Simulation summary

LDA run on ordered PbHf₀.₅Zr₀.₅O₃ (space group P4mm) finished: hole effective mass (harmonic mean over directions) = 0.577 m_0
r2SCAN run on ZnInAl (space group P4mm) finished: density of states within about 0.2 eV of the Fermi energy = 0.335 states/eV per atom
rSCAN run on Be₅Fe₂Al₄ (space group C2/m) finished: density of states within about 0.4 eV of the Fermi energy = 0.335 states/eV per atom
LDA run on MnFe (space group P4/mmm) (remark: doubtful) finished: wavenumber of the lowest-lying optical phonon at the Brillouin zone centre (negative if imaginary) = 146.9 cm^-1
PBEsol run on MgZnO2 (space group Pmmn), +2% biaxial strain in the (010) plane (remark: without LO-TO splitting) finished: ω_max(Γ) = 526 cm^-1
PET-OMAD-S (machine-learned potential) run on ordered Cd₀.₅Mg₀.₅Se₀.₅Te₀.₅ (space group P4/mmm) finished: bulk modulus = 61 GPa
PBEsol run on KMgYN₂ (space group P4̄m2), under 1 GPa finished: hole effective mass (harmonic mean over directions) = 2.432 m_0
PBE+SOC run on AgCuAl₂ (space group P4mm), at the lattice parameters of AgCuIn₂ (remark: doubtful) finished: Fermi velocity averaged over the Fermi surface = 9.183 10⁵ m/s
PBEsol run on rutile NiF2 (space group P42/mnm), +0.8% biaxial strain in the (001) plane finished: wavenumber of the lowest-lying optical phonon at the Brillouin zone centre (negative if imaginary) = 76.16 cm^-1
WC run on TiNiSi (space group F-43m) finished: CBM effective mass = 0.87 m_0
SevenNet-0 (machine-learned potential) run on Nb6CN2 (space group P312) finished: bulk modulus = 269 GPa
PBEsol run on Fe₆SnGe₂Si₃ (space group P3m1), +3.6% axial strain in the [0001] direction (remark: doubtful) finished: elastic strain energy = 10.49 meV/atom
r²SCAN+rVV10 run on HfSnS3Se (space group P3m1), +2.4% uniaxial strain along [1-100] finished: calculated minimum direct band gap = 1.737 eV
PBE run on AgSbSeTe (space group P3m1), biaxial ε∥ = +1%, (0001) plane (remark: doubtful: the gap is so narrow that the bands may be crossed or inverted) finished: calculated minimum direct band gap = 0.341 eV
PBE run on perovskite barium stannate finished: calculated electronic band gap = 0.83 eV [measured: band gap 3.1 eV (perovskite)]
MACE-MPA-0 (machine-learned potential) run on cesium fluoride (CsF) (space group Pm3̄m), at the lattice parameters of TlF (remark: without LO-TO splitting) finished: ω_max(Γ) = 156 cm^-1 [measured: CsF (Fm-3m): highest zone-centre phonon 127 cm⁻¹ (film, far-infrared transmission)]
HSE06 run on phosphorus triiodide (PI₃) (space group R3̄) finished: calculated electronic band gap = 2.67 eV
PBEsol run on rutile (titanium dioxide) finished: hole effective mass (harmonic mean over directions) = 2.896 m_0 [measured: TiO2 (anatase, I41/amd): hole mass 0.8 m_e (298 K)]
PBE run on ZrSnS₄, nanosheet, +3% in-plane uniaxial strain perpendicular to the shortest lattice vector finished: wavenumber of the lowest-lying optical phonon at the Brillouin zone centre (negative if imaginary) = 14.95 cm^-1
PBE run on La₂ScInO₆ (space group Fm3̄m) (remark: doubtful: it includes the strain energy of another functional's geometry) finished: E_form = -2.71 eV/atom
PET-OMat-S (machine-learned potential) run on Ga₂AsBi (space group P4̄m2) (remark: doubtful: the cell is unstable against strain in DFT) finished: c44 = 32.99 GPa, Poisson's ratio (Voigt–Reuss–Hill average) = 0.247, longitudinal acoustic velocity (polycrystalline average) = 3.566 km/s, transverse sound velocity vt of the polycrystalline aggregate = 2.068 km/s, Debye temperature from elastic constants = 223.6 K
PBEsol run on AuNiPdSn (space group P3m1), +1.2% biaxial strain in the (11-20) plane finished: average volume per atom = 17.7 Å³/atom
PBE run on ordered In₀.₅Al₀.₅N (space group P3m1), +1.5% axial strain in the [0001] direction finished: calculated electronic band gap = 0.77 eV [measured: In0.5Al0.5N (alloy, wurtzite, P63mc): optical gap 2.56 eV (film, sputtered on sapphire, degenerate n-type 10^20-10^21 cm-3, Burstein-Moss shifted)]
PBE run on GaAl3PSbAs2 (space group Amm2) finished: calculated electronic band gap = 0.66 eV